Calculated properties

Compound  Symmetry  Case  Functional  Remark  Static permittivity  experimental value
TaCs₂SBr₅  I4mm  -  r²SCAN  -  6.4  -
PtCdMgO₄  Imma  -  GGA-PBEsol  doubtful  10.0  -
CuCs₅SbAs  R3m  -  r²SCAN  -  15.2  -
Li2AlIrO4  P2/m  +2% biaxial strain in the (100) plane, other dimensions held  GGA-PBEsol  -  26.2  -
Ge₂SnN₄  R3m  -  GGA-PBEsol  doubtful  17.8  -
Rb₂TeSOF₄  Cm  -  r²SCAN  -  7.3  -
TiRb₂Br₄Cl₂  I4/mmm  -  r²SCAN  -  8.0  -
Pd₂Rb₄AsP₃  Pm  -  GGA-PBEsol  doubtful  12.2  -
SrCF  C2/m  -  SOGGA11  -  18.3  -
TaBiSrBaO₆  R3  -  r²SCAN  doubtful: two programs disagree under PBEsol  69.2  -
LaSr₂NaSe₄  P2/m  (001) plane strained biaxially by -0.5%  GGA-PBEsol  -  13.8  -
CdMgSi₂As₄  I4̄  -  GGA-PBEsol  doubtful  14.0  -
CaGeO3 perovskite  Pnma  +0.5% uniaxial strain along [001]  r2SCAN+D3(BJ)  -  17.6  CaGeO3 (perovskite, Pnma): static permittivity = 25 (approximate, decompressed high-pressure phase, infrared reflectivity)
AlAgCsFrCl₆  F4̄3m  -  GGA-PBEsol  -  9.4  -
calcium ferrite-type Sc₂SrO₄  -  -  r²SCAN  -  18.4  -
MgTiRhGa  F-43m  -  LDA  -  38.8  -
AuNa₄Br₂Cl  P2/m  -  GGA-PBEsol  -  7.5  -
ZrTiN2O  Fmm2  -  GGA-PBEsol  doubtful: it relaxed to a cell whose proportions differ from the given one's by over 8%  25.0  -
KRb2Nb3O9  P3m1  -  GGA-PBEsol  -  31.5  -
NbSc₂LiO₆  R3  -  GGA-PBEsol  -  21.0  -
Ca2MgN2  Cc  -  GGA-PBEsol  doubtful  17.4  -
SnMg₂O₄  Cmc2₁  -  r²SCAN  -  13.7  SnMg2O4 (alloy, Fd-3m): static permittivity = 7.6 (microwave cavity)
Nb₂LuLaO₈  Cm  (001) plane strained biaxially by -1%  r²SCAN  -  39.5  -
WY₆O₁₂  R3̄  -  r²SCAN  -  22.4  -